When Ag1 Au1 Sb2 in No. 65 (at 1.5 GPa) is calculated with LDA, the volume per atom is 21 A^3/atom.
When ordered Ge0.5Si0.5O2 in No. 31 (+1.6% biaxial strain in the (001) plane) is calculated with PBEsol, the volume per atom is 9 A^3/atom.
We ran Stillinger-Weber (force field) on CdZnS2 in R3m (-0.8% uniaxial strain along [0001]) and found that its elastic strain energy is 0.500 meV per atom and its tension-positive uniaxial stress is -0.909 GPa.
We ran PBE on Cu1 In1 O2 in No. 160 (+1.5% uniaxial strain along [11-20]) and found that its unit-cell parameter a is 3.444 Å, its length of lattice vector c is 16.31 Å, its calculated density is 6.157 g/cm3, its average distance from each atom to its closest neighbor is 2.042 Å, its minimum first-shell coordination distance d_min of In is 2.122 Å and its longest In–X distance (X = first-shell neighbor) is 2.141 Å.
When Hf1 N6 Ti3 Zr2 in No. 8 (+3% biaxial strain in the (001) plane, other dimensions held) is calculated with r2SCAN, the average distance from each atom to its closest neighbor is 2.185 Å, the minimum first-shell coordination distance d_min of N is 2.101 Å and the longest N–X distance (X = first-shell neighbor) is 2.336 Å.
We ran PBE+D3(BJ) on Ge1 Te2 in No. 137 and found that its E_f is 0.0 eV atom⁻¹.
We ran PET-MAD-S 1.6 (machine-learned potential) on Hf2 Mo3 N8 Ti3 in No. 6 and found that its lowest optical-branch frequency at the BZ center (negative for an imaginary mode) is 82.63 1/cm.
We ran PBEsol on In1 O3 Sc1 in No. 161 and found that its unit-cell parameter a is 5.410 Å, its length of lattice vector c is 14.43 Å, its calculated density is 5.657 g/cm3 and its average distance from each atom to its closest neighbor is 2.074 Å.
We ran PET-OMat-S (machine-learned potential) on C4 Hf1 Y1 in No. 47 and found that its volume per atom is 10 A^3/atom.
When O5 V2 in No. 139 is calculated with SevenNet-0 (machine-learned potential), the volume per atom is 16 A^3/atom. When O5 V2 (Pmmn) is measured, the volume is 12.91 Å³/atom (diffraction).
When PtNiGe2 in Pmn21 (+1% biaxial strain in the (001) plane) is calculated with r2SCAN, the longest Ge–X distance (X = first-shell neighbor) is 2.597 Å and the out-of-plane strain normal to (001) is -1.160 %.
When Pb2Si6CGe7 in P3m1 (at 0.5 GPa) is calculated with MACE-MPA-0 (machine-learned potential), the volume per atom is 22 A^3/atom.
We ran r2SCANh on ordered Cu2Cd0.5Mg0.5SnS4 in No. 111 and found that its calculated band-gap energy is 1.1 eV.
When CdSnO2 in P21/m (on the lattice of MgSnO2) is calculated with HSE06@PBE, the calculated direct band gap is 1.869 eV.
When WMoS2Se2 in P3m1 (-4.5% biaxial strain in the (0001) plane) is calculated with r2SCAN+D3(BJ), the calculated direct band gap is 1.888 eV. In the lab, WMoS2Se2 (alloy, P63/mmc) shows an optical gap of 1.74 eV (nanostructure, UV-Vis absorbance).
When In2Ga3P2As3 in Cm (+1% biaxial strain in the (010) plane) is calculated with PBEsol, the longest In–X distance (X = first-shell neighbor) is 2.642 Å and the out-of-plane strain normal to (010) is -0.587 %.